DFT results

| Crystal | Symmetry | Case | Functional | Remark | Result | experiment |
|---|---|---|---|---|---|---|
| Sn4SiGe3 | Cm | - | HISS | - | calculated E$_g$^dir 0.323 eV | - |
| Zn2AlNO2 | Cmc21 | - | PBEsol+D3(BJ) | - | calculated E$_g$^dir 1.835 eV | - |
| LaAuSO2 | P21 | -3.6% biaxial strain in the (001) plane | GW (G₀W₀@PBE) | - | calculated E$_g$^dir 2.870 eV | - |
| Ga2BP3 | I-4m2 | - | mBJ | - | calculated E$_g$^dir 1.439 eV | - |
| rhombohedral sodium barium silver bromide (NaBa$_2$AgBr$_6$) | R3, no. 146 | at 0.5 GPa | DD-r2SCANH | - | calculated E$_g$^dir 5.882 eV | - |
| Cd2Hg3STe4 | Cm | -2.4% uniaxial strain along [010] | HSE06 hybrid DFT | - | calculated E$_g$^dir 0.284 eV | - |
| CdGe2O5 | C2/c | - | GGA-PBEsol | - | calculated E$_g$^dir 1.725 eV | - |
| rhombohedral indium aluminum selenide (In$_3$AlSe$_6$) | R3, no. 146 | on the lattice of In3AlS6 | HSE12s+SOC | - | calculated E$_g$^dir 2.047 eV | - |
| rhombohedral scandium silver selenide (ScAgSe$_2$) | R3m, no. 160 | - | HLE17 | - | calculated E$_g$^dir 1.831 eV | - |
| orthorhombic magnesium cadmium telluride (MgCd$_3$Te$_4$) | Pmm2, no. 25 | - | HSE06 hybrid DFT | - | calculated E$_g$^dir 1.918 eV | - |
| monoclinic mercury zinc sulfide (HgZn$_2$S$_3$) | C2, no. 5 | - | r2SCAN meta-GGA | - | calculated E$_g$^dir 1.985 eV | - |
| tetragonal intermetallic RuIn$_3$ | P4$_2$/mnm, no. 136 | +1.2% shear strain between [001] and [110] | v2-sregTM | - | calculated E$_g$^dir 0.639 eV | - |
| orthorhombic CdMgSTe | Pmm2, no. 25 | -0.75% biaxial strain in the (100) plane | GGA-PBEsol | - | calculated E$_g$^dir 1.032 eV | - |
| orthorhombic Cu$_2$GeSSe$_2$ | Cmc2$_1$, no. 36 | +1.2% biaxial strain in the (010) plane | HSE06 hybrid DFT | - | calculated E$_g$^dir 1.012 eV; energy relative to the unstrained structure 2.294 meV atom⁻¹; mean in-plane stress σ$_∥$ (positive = tensile) 1.460 GPa | - |
| Rb3BAs2 | C2/c | - | evGW@r2SCAN | - | calculated E$_g$^dir 3.275 eV | - |
| rock-salt CaO | Fm$\bar{3}$m, no. 225 | +3% uniaxial strain along [110], other dimensions held | GLLB-SC | - | calculated E$_g$^dir 7.538 eV | unstrained CaO (NaCl type, Fm-3m): smallest direct gap 6.88 eV (single crystal, 2 K, direct gap at X point) |
| orthorhombic Ba$_4$N$_2$Se | Cmcm, no. 63 | - | r2SCAN+rVV10 | - | calculated E$_g$^dir 0.384 eV | - |
| trigonal indium gallium aluminum arsenide (In$_2$GaAl$_3$As$_6$) | P31m, no. 157 | - | GW (G₀W₀@PBEsol) | - | calculated E$_g$^dir 1.407 eV | - |
| BaSe3 | P-421m | on the lattice of BaTe3 | HSE06 hybrid DFT | - | calculated E$_g$^dir 1.877 eV | unstrained BaSe3 (P-421m): smallest direct gap 1.7 eV (powder, optical absorption edge) |
| GaS | R-3m | - | DFT-LDA | - | calculated E$_g$^dir 1.442 eV | GaS (3-layer polytype, R-3m): band gap 2.55 eV (film, room-temperature photoluminescence) |
| zinc-blende BP | - | +2% uniaxial strain along [110], other dimensions held | HSE06 hybrid DFT | - | calculated E$_g$^dir 4.135 eV; energy relative to the unstrained structure 5.769 meV atom⁻¹; axial stress under uniaxial loading (tensile positive) 7.995 GPa | BP (F-43m): smallest direct gap 4.25 eV (film, photo- and electroreflectance) |
| hexagonal silver aluminum oxide (AgAlO$_2$) | P6$_3$/mmc, no. 194 | - | HSE06 hybrid DFT | - | calculated E$_g$^dir 4.146 eV | - |
| trigonal HfSn$_2$SSe$_5$ | P3m1, no. 156 | - | HSE06+D3(BJ) | - | calculated E$_g$^dir 1.647 eV; m$_h$* (harmonic average over directions) 0.494 m_0 | - |
| TeSe2 | C2/m | -1.5% biaxial strain in the (100) plane | HSE06+D3(BJ) | - | calculated E$_g$^dir 1.657 eV; energy relative to the unstrained structure 3.445 meV atom⁻¹; mean in-plane stress σ$_∥$ (positive = tensile) -1.260 GPa | - |
| InGa7As8 | R3m | on the lattice of InGa7P8 | HSE12s | - | calculated E$_g$^dir 1.590 eV | - |
| rhombohedral Ge$_5$SSe$_2$Te$_2$ | R3m, no. 160 | +2% biaxial strain in the (0001) plane | HSE06 hybrid DFT | - | calculated E$_g$^dir 0.887 eV; energy relative to the unstrained structure 5.849 meV atom⁻¹; mean in-plane stress σ$_∥$ (positive = tensile) 1.905 GPa | - |
| Al3InS6 | R3 | - | r2SCAN meta-GGA | - | calculated E$_g$^dir 2.828 eV | - |
| tetragonal lithium indium gallium selenide (Li$_2$InGaSe$_4$) | I$\bar{4}$, no. 82 | +3% uniaxial strain along [001] | r2SCAN meta-GGA | - | calculated E$_g$^dir 2.369 eV | - |
| trigonal B$_4$N$_2$PAs | P3m1, no. 156 | +1.5% shear strain between [11-20] and [0001] | HSE06 hybrid DFT | doubtful | calculated E$_g$^dir 0.598 eV | - |
| rhombohedral calcium bismuth bromide (Ca$_2$BiBr) | R$\bar{3}$m, no. 166 | -1% uniaxial strain along [0001] | DFT-LDA | - | calculated E$_g$^dir 0.527 eV | - |
| tetragonal intermetallic Rb$_2$SrMgBi$_2$ | P$\bar{4}$m2, no. 115 | - | HSE06 hybrid DFT | - | calculated E$_g$^dir 1.000 eV | - |
| rhombohedral In$_4$Al$_3$PAs$_6$ | R3m, no. 160 | - | evGW0@r2SCAN | - | calculated E$_g$^dir 1.279 eV | - |